Simulation summary

[HISS] Ga2Te5 [I4/m]: calculated widest gap in the density of states around EF = 1.772 eV, calculated E_gap (HOMO-LUMO) = 1.772 eV [lab value: Ga2Te5 (I4/m): smallest direct gap 1.36 eV (film, optical absorption corrected for scattering)]
[HSE06] tetragonal Rb2NaLiTe2 [P-4m2], I_{Te} center, 1/8 substitution: calculated widest gap in the density of states around EF = 2.567 eV, calculated E_gap (HOMO-LUMO) = 0.000 eV
[r²SCAN+D3(BJ)] Ga8Se3S5 [P1]: calculated widest gap in the density of states around EF = 1.742 eV, calculated E_gap (HOMO-LUMO) = 1.742 eV
[vdW-DF-cx] monoclinic Ge8SSe6Te [Pm]: calculated widest gap in the density of states around EF = 0.829 eV, calculated E_gap (HOMO-LUMO) = 0.829 eV
[DD-RSH-CAM] LaOH [F-43m], N substituting for O, 1 in 8: calculated widest gap in the density of states around EF = 2.479 eV, net magnetic moment of the simulation cell (spin only) = 1 μ_B, maximum site-projected spin moment = 0.600 μ_B
[HSE06] BaTiAs2O8 [C2/m], neutral As vacancy, 36-atom cell: calculated widest gap in the density of states around EF = 3.186 eV, calculated E_gap (HOMO-LUMO) = 3.186 eV, net magnetic moment of the simulation cell (spin only) = 1 μ_B, maximum site-projected spin moment = 0.318 μ_B
[HSE06+D3(BJ)] Au2BrI [Cmme], neutral I-on-Br antisite, 32-atom cell: calculated widest gap in the density of states around EF = 2.227 eV, calculated E_gap (HOMO-LUMO) = 2.227 eV
[HSE06] rhombohedral Y3AlO6 [R-3]: calculated widest gap in the density of states around EF = 6.365 eV, calculated E_gap (HOMO-LUMO) = 6.365 eV
[r²SCAN+D3(BJ)] rhombohedral Sc4Al3N7 [R3m], Se_{N} center (site 3 of 7), 4.76% Se-doped: calculated widest gap in the density of states around EF = 0.592 eV, calculated E_gap (HOMO-LUMO) = 0.000 eV
[HSE06] rhombohedral RbTlS [R3m], Na_{Rb} center, 1/12 substitution: calculated widest gap in the density of states around EF = 2.107 eV, calculated E_gap (HOMO-LUMO) = 2.107 eV
[LDA] tetragonal Ge2Si3 [I-4m2]: calculated widest gap in the density of states around EF = 0.356 eV, calculated E_gap (HOMO-LUMO) = 0.356 eV
[DD-r²SCANH] tetragonal MgBeZn2O4 [I-42m], V_{Zn}^× center, calculated in a cell of 40 atoms: calculated widest gap in the density of states around EF = 2.862 eV, calculated E_gap (HOMO-LUMO) = 0.000 eV, net magnetic moment of the simulation cell (spin only) = 2 μ_B, maximum site-projected spin moment = 0.381 μ_B
[r2SCAN] Fr2PdH6 [Fm-3m], neutral H vacancy, 36-atom cell (remark: doubtful): calculated widest gap in the density of states around EF = 1.668 eV
[HSE06] tetragonal Na2MnSnSe4 [P-4]: calculated widest gap in the density of states around EF = 2.345 eV, calculated E_gap (HOMO-LUMO) = 2.345 eV, maximum site-projected spin moment = 4.498 μ_B
[HISS] stannite-type Cu2ZnSiTe4, Nb_{Si} center, 1/4 substitution: calculated widest gap in the density of states around EF = 1.313 eV, calculated E_gap (HOMO-LUMO) = 1.313 eV, net magnetic moment of the simulation cell (spin only) = 1 μ_B, maximum site-projected spin moment = 0.865 μ_B [lab value: undoped Cu2ZnSiTe4 (stannite, I-42m): band gap 1.47 eV (300 K, direct)]
[DD-RSH-CAM] orthorhombic Fr2TlTaO4 [Imm2], S_{O} center (5-fold site), 25% S-doped: calculated widest gap in the density of states around EF = 5.423 eV, calculated E_gap (HOMO-LUMO) = 5.423 eV
[HISS] palmierite-type Ba3Nb2O8, Ge_{O} center (2-fold site), 1/32 substitution: calculated widest gap in the density of states around EF = 2.296 eV, calculated E_gap (HOMO-LUMO) = 2.296 eV, net magnetic moment of the simulation cell (spin only) = 2 μ_B, maximum site-projected spin moment = 0.653 μ_B
[MN15] orthorhombic BaMg2S3 [Immm]: calculated widest gap in the density of states around EF = 4.198 eV, calculated E_gap (HOMO-LUMO) = 4.198 eV
[HSE06] monoclinic Ba2SrCaSe4 [P2/m], Ba_{i}^× center, calculated in a cell of 32 atoms (remark: doubtful: the moment doesn't fit the electron count, so bands are partly filled on this k-mesh): calculated widest gap in the density of states around EF = 2.416 eV, calculated E_gap (HOMO-LUMO) = 0.000 eV, net magnetic moment of the simulation cell (spin only) = 1 μ_B, maximum site-projected spin moment = 0.133 μ_B
[HSE06+D3(BJ)] Mo2S3Te [P-3m1]: calculated widest gap in the density of states around EF = 0.731 eV, calculated E_gap (HOMO-LUMO) = 0.731 eV
[HSEsol] monoclinic V2MnBr6 [C2/m], Mn_{V}^× center, calculated in a cell of 27 atoms (remark: not the ground state): calculated widest gap in the density of states around EF = 3.272 eV, calculated E_gap (HOMO-LUMO) = 3.272 eV, net magnetic moment of the simulation cell (spin only) = 35 μ_B, maximum site-projected spin moment = 4.659 μ_B
[B3LYP] trigonal SrRu2O6 [P-31m] (remark: doubtful): calculated widest gap in the density of states around EF = 0.651 eV [lab value: band gap 0.4 eV (single crystal, 10 K, Ru L3 RIXS)]
[AM05] trigonal CsLaPbF6 [P3]: calculated widest gap in the density of states around EF = 5.202 eV, calculated E_gap (HOMO-LUMO) = 5.202 eV
[HSE06] triclinic MgV4O10 [P-1], Vac_{O}^× center (site 3 of 5), calculated in a cell of 30 atoms: calculated widest gap in the density of states around EF = 2.173 eV, calculated E_gap (HOMO-LUMO) = 2.173 eV, net magnetic moment of the simulation cell (spin only) = 6 μ_B, maximum site-projected spin moment = 1.559 μ_B